First-principles data

Within r2SCAN with spin–orbit coupling, Zn2Br3Cl (Pmm2) is found to have a spin splitting of the valence band of 0.00 meV, a spin-splitting parameter α of the valence band of 0.06 eV Å, a conduction-band spin splitting of 0.00 meV and a conduction band spin splitting parameter αc of 0.06 eV Å.

Nd₄Os₆O₁₉ (I23, cubic) was studied in r²SCAN, where its shear elastic modulus equals 60.7 GPa, its Young's modulus E equals 156 GPa, its Poisson's coefficient ν equals 0.28, its density equals 9.33 g/cm^3, its bulk modulus −V(∂P/∂V) equals 120 GPa and its universal anisotropy equals 2.0.

Pd₅Zn₄In (P4/mmm, tetragonal) was studied in r²SCAN, where its interband contribution to ε2 at 3 eV equals 7.8 and its interband contribution to ε2 at 5 eV equals 7.2.

Within r²SCAN, Sc4GeSe3 (I4/mmm) is found to have a principal component of the electric field gradient at the germanium site of -3.26 ×10²¹ V/m², an asymmetry parameter η of the Ge EFG tensor of 0.00, a Ge quadrupolar coupling magnitude of 15.5 MHz and a highest zero-field quadrupole resonance frequency of the Ge nuclei of 2.58 MHz.

Within r²SCAN, CaSc₂Se₃ (Immm, orthorhombic) is found to have a λ at the reflectance dip of 540 nm and a reflectance at the local minimum of the reflection spectrum of 6 %.

WPd₆Cu₅ (Cmmm, orthorhombic) was studied in r²SCAN, where its spectral reflectance R(λ) at 450 nm equals 63 %, its spectral reflectance R(λ) at 550 nm equals 67 %, its spectral reflectance R(λ) at 633 nm equals 68 % and its spectral reflectance R(λ) at 650 nm equals 67 %.

strontium metaborate (Cccm, orthorhombic) was studied in r²SCAN, where its mean atomic volume equals 11 Å³/atom. When SrB2O4 (Pbcn) is measured, the volume is 12.26 Å³/atom (293 K, diffraction).

Co₃Ni₂ (R3̄m, rhombohedral) was studied in r²SCAN, where its principal component of the electric field gradient at the nickel site equals 0.45 ×10²¹ V/m², its asymmetry parameter η of the Ni EFG tensor equals 0.00, its Ni quadrupolar coupling magnitude equals 1.76 MHz and its highest zero-field quadrupole resonance frequency of the Ni nuclei equals 0.882 MHz.